Simulation summary

| Formula | Symmetry | Case | Method | Volume [Å³ per atom] | expt. |
|---|---|---|---|---|---|
| FePtPd2Ni4 | No. 25 | +1% biaxial strain in the (010) plane | PET-OMat-S (machine-learned potential) | 12.9 | - |
| In5GaTe2Se4 | No. 156 | - | PET-OMAD-S+D3(BJ) (machine-learned potential) | 28.2 | - |
| TiCo | Pm-3m | -1.5% biaxial strain in the (001) plane | DFT-r2SCAN | 13.1 | - |
| In3GaN3As | No. 6 | -2.4% uniaxial strain along [100] | DFT-r2SCAN | 17.0 | - |
| Al3PAs2 | I-4m2 | - | DFT (LDA) | 21.7 | - |
| AgAu2Bi | No. 216 | - | SevenNet-0 (machine-learned potential) | 21.1 | - |
| Pb2ZrTiO6 | No. 123 | - | DFT-PBE | 13.6 | - |
| VIr3 | No. 139 | - | DFT-PBEsol | 13.7 | VIr3 (Pm-3m): volume = 13.83 Å³/atom (diffraction) |
| CuTlF4 | No. 65 | at 1 GPa | DFT-PBEsol | 14.1 | - |
| CoPd2NiGe4 | No. 6 | +2% biaxial strain in the (001) plane | MACE-MPA-0 (machine-learned potential) | 15.2 | - |
| CaCl2 | No. 225 | +2% biaxial strain in the (001) plane | PBE+D4 | 25.9 | unstrained CaCl2 (Pnnm): volume = 28.09 Å³/atom (diffraction) |
| Ga4PSb3 | No. 8 | - | PET-OMAD-S (machine-learned potential) | 26.2 | - |
| CrTi6C4Al | No. 187 | -0.5% biaxial strain in the (0001) plane | DFT-r2SCAN | 12.5 | - |
| ZnSn4SeTe4 | No. 107 | - | DFT-PBE | 30.4 | - |
| ScLaBiTiO6 | No. 146 | - | DFT-PBEsol | 12.5 | - |
| Mg2GeSiO6 | No. 9 | +2.4% biaxial strain in the (010) plane | SevenNet-0 (machine-learned potential) | 11.3 | - |